Computed values

* Fe2S3 in R-3c, -3% uniaxial strain along [0001]: DFT (r2SCAN) computed Eg 0.00 eV
* SnZnCdGeO6 in R3: DFT (r2SCAN) computed Eg 2.14 eV
* ordered AlP0.5As0.5 in R3m, (0001)-plane biaxial strain: +1.2%: GW (G0W0@PBE) computed Eg 2.13 eV
* FeI2, sheet, +1% biaxial strain in its plane: hybrid DFT (HSE06) (remark: not the ground state; doubtful: the run may have ended in a false, metastable or unconverged electronic or spin state) computed Eg 0.00 eV
* Au6Cs4S5 in P31m, under uniaxial strain of +0.5% in the [0001] direction: DFT (r2SCAN) computed Eg 2.57 eV
* Al2ScYN4 in P2/m, (001)-plane biaxial strain: -1%: HSEsol (remark: doubtful: the k-points may have missed a band edge, or a crossing of bands) computed Eg 1.60 eV
* SiC in R3m, at 3 gigapascals: DFT (r2SCAN) computed Eg 0.00 eV [experiment: SiC (4H) at ambient pressure: band gap = 3.2 eV (approximate value)]
* ZrTi3V2N6 in Pmm2: DFT (PBE) computed Eg 0.00 eV
* LaCrO3 in Pnma, spins alternating (010) planes: PBE+U computed Eg 2.12 eV [experiment: LaCrO3 (orthorhombic, Pnma): optical gap = 3.4 eV (optical measurement)]
* hexagonal MoP, under +1.12% shear between [1-100] and [11-20]: AM05 computed Eg 0.00 eV [experiment: unstrained MoP (P-6m2): band gap = 0 eV (a metal, no gap)]
* FeLa2LiO6 in R-3, (0001)-plane biaxial strain: +1.2%: DFT (PBEsol) (remark: doubtful: two programs disagree under PBEsol) computed Eg 0.47 eV
* AgSe in Fm-3m: DFT (LDA) computed Eg 0.00 eV
* YLaO3 in P3m1, at 2.5 gigapascals: PBE0@PBE computed Eg 6.62 eV
* K2SnSe3 in P-1: DFT (PBEsol) computed Eg 1.61 eV
* Mo2ScCsO8 in P-3m1, uniaxial ε_[1-100] = +1%, ε⊥ = 0: HSEsol computed Eg 5.06 eV
* Sc2Ge2Te5 in P-3m1: r2SCAN+SOC computed Eg 0.60 eV
* HfPbO3 in Pnma: AM05 computed Eg 2.64 eV [experiment: HfPbO3 (perovskite, Pbam): band gap = 3.4 eV (optical measurement)]
* YNbO4 in P-4m2, at 6 GPa: HSE06@PBE computed Eg 3.85 eV [experiment: YNbO4 (monoclinic fergusonite, C2/c) at ambient pressure: band gap = 4.56 eV (powder, 300 K, diffuse reflectance)]
* VHfCs2Br6 in P-3m1: DFT (r2SCAN) computed Eg 0.00 eV
* TaAlBa2O6 in P4/mmm: hybrid DFT (HSE06) computed Eg 2.20 eV
* rutile GeO2 in P42/mnm: WC computed Eg 1.12 eV [experiment: optical gap = 5.35 eV (rutile, direct-allowed transition)]
* Zr2PbBaO6 in P4/mmm, +1% equibiaxial strain in (001), other strain components zero: HSE06@PBE computed Eg 4.60 eV
* Pb2W in P6422, constrained to the WSn2 lattice: DFT (PBE) computed Eg 0.00 eV
* YFeAsS in P4/nmm, (100)-layered antiferromagnetic order: WC computed Eg 0.00 eV
* Ga6SbPSe4 in C2/m: DFT (PBE) computed Eg 0.00 eV
* pyrite-type PdSb2, under uniaxial strain of -2% in the [110] direction: DFT (PBEsol) computed Eg 0.00 eV [experiment: unstrained PdSb2 (Pa-3): band gap = 0 eV (a metal, no gap)]
* TiWC2 in Pmm2: AM05 computed Eg 0.00 eV
* AlBNAs in Pmm2: WC computed Eg 0.00 eV
* MoWS2Te2 in P-6m2, under +1.5% shear between [11-20] and [0001]: r2SCAN+rVV10 computed Eg 0.00 eV
* NbMnO4 in I-4m2: vdW-DF-C09 computed Eg 0.00 eV
* ordered Zr0.5Ti0.5O2 in I-4m2, (001)-plane biaxial strain: -1%: hybrid DFT (HSE06) computed Eg 3.94 eV [experiment: unstrained Zr0.5Ti0.5O2 (alloy, Pbcn): band gap = 3.65 eV (diffuse reflectance at room temperature)]
* InP, (001)-plane biaxial strain: +2%: GW (G0W0@PBE) computed Eg 0.64 eV [experiment: unstrained InP (cubic (-43m), F-43m): band gap = 1.35 eV]